Computed values

We ran PET-OMat-S (machine-learned potential) on Al4Sb3Bi in Cm and found that its atomic volume is 31.1 Å³ per atom.
When cubic lanthanum aluminium oxide in No. 221 (+0.5% biaxial strain in the (001) plane) is calculated with PBE+D3(BJ), the atomic volume is 11.0 Å³ per atom. When unstrained LaAlO3 (Pm-3m) is measured, the volume is 11.08 Å³/atom (diffraction).
We ran MACE-MPA-0 (machine-learned potential) on monoclinic GeN4SiZn2 in No. 4 (+1.5% biaxial strain in the (001) plane) and found that its atomic volume is 11.5 Å³ per atom.
When InAlO3 in Pm-3m is calculated with DFT-LDA, the atomic volume is 9.7 Å³ per atom.